First-principles data

NaSnIrH6 (P3m1); r2SCAN (remark: doubtful: two programs disagree under PBEsol); birefringence (extraordinary less ordinary index): -0.377
Ba5Ta4O15 (P-3m1), [1-100] axis strained uniaxially by +0.8%; PBEsol (remark: without LO-TO splitting); highest zone-center phonon frequency: 848 cm-1
Ta3AlB8 (P6/mmm); OFR2; formation energy: -0.48 eV/atom
Ca3AuAl3Ge2 (P-62m); r²SCAN+SOC; formation energy: -0.70 eV/atom
Bi2In2SO5 (P1); PBEsol; static dielectric constant: 28.6
ordered Ba0.5Ca0.5Ge2O5 (P1); r2SCAN; static dielectric constant: 12.2
NiIrCo2 (F222); HISS (remark: doubtful: the cell isn't fully relaxed); volume: 12.8 Å³/atom
RaCd2Bi2 (P-3m1); SCAN; density of states within about 0.2 eV of the Fermi level: 0.075 states/eV per atom
Tl2SnZn2Te4 (C2/m); PET-MAD-S 1.6 (machine-learned potential); shear modulus (Hill average): 11.46 GPa; Young's modulus (Hill average): 29.29 GPa; Poisson's ratio (Hill average): 0.278; longitudinal speed of sound in a polycrystal: 2.355 km/s; transverse speed of sound in a polycrystal: 1.307 km/s; elastic Debye temperature: 136.3 K
GeBiO2I (I4mm); HSE06; onset of strong absorption (10 per μm): 3.719 eV; reflectance at 589 nm: 19.60 %; refractive index at 589 nm: 2.589; extinction coefficient at 589 nm: 0.000; refractive index at 193 nm: 2.155; extinction coefficient at 193 nm: 2.132
In2TeS4 (C2/m), (001) in-plane biaxial strain of -2.25%; HSE06+D3 (remark: without LO-TO splitting); highest zone-center phonon frequency: 364 cm-1
Ta4GaZnC2 (P-6m2); PBEsol; bulk modulus: 201 GPa
ordered AgZnAl0.5Ga0.5Te3 (P1), under an applied pressure of 6 GPa; PET-MAD-S 1.6 (machine-learned potential) (remark: without LO-TO splitting); highest zone-center phonon frequency: 361 cm-1
Lu2CoNi3 (R-3m); HSE06; elastic constant C13: 107.0 GPa; elastic constant C33: 195.4 GPa; elastic constant C44: 32.28 GPa; largest spin moment on one atom: 1.843 μB; Poisson's ratio (Hill average): 0.382; longitudinal speed of sound in a polycrystal: 3.434 km/s
GeO2 (Ama2); PBEsol; shear modulus (Hill average): 19.23 GPa; Young's modulus (Hill average): 47.25 GPa; Poisson's ratio (Hill average): 0.229; longitudinal speed of sound in a polycrystal: 3.930 km/s; transverse speed of sound in a polycrystal: 2.331 km/s; vs lab value: GeO2 (amorphous): Poisson's ratio 0.21, longitudinal speed of sound 3510 m/s, transverse speed of sound 2.21 km/s (290 K); GeO2 (amorphous, vitreous): shear modulus 18.1 GPa (298 K), Young's modulus 43.3 GPa (298 K)
CuGaO2 (I-42d); PET-OMAD-S (machine-learned potential); volume: 11.6 Å³/atom; vs lab value: CuGaO2 (R-3m): volume 11.32 Å³/atom (diffraction)
Ga7P2As4Sb (R3m); PET-OMAD-S (machine-learned potential) (remark: without LO-TO splitting); highest zone-center phonon frequency: 352 cm-1
LaYCuGe (Amm2); HSE06; formation energy: -0.61 eV/atom
AlSe (R-3m), constrained to the AlTe lattice; r²SCAN+D3(BJ); lowest optical phonon at the zone centre (negative if imaginary): 65.92 cm⁻¹
ZrTa5C6 (P-3m1); PBEsol; density of states within about 0.4 eV of the Fermi level: 0.297 states/eV per atom; shear modulus (Hill average): 217.1 GPa; Young's modulus (Hill average): 532.8 GPa; elastic constant C11: 598.0 GPa; elastic constant C12: 167.1 GPa; elastic constant C13: 208.6 GPa
CaPbSn2Te4 (P2/m); HSE06 (remark: doubtful); mean electron effective mass: 0.13 m_e
MgSnBr6 (R-3), (0001) in-plane biaxial strain of -1.5%; PBEsol (remark: doubtful); mean electronic relative permittivity: 5.366; long-wavelength refractive index (mean over directions): 2.316
W4Rh (I4/mmm); MACE-MPA-0 (machine-learned potential); bulk modulus: 273 GPa
ordered Mg0.5Cd0.25Zn0.25O (R-3m); r²SCANh; calculated smallest direct gap: 3.260 eV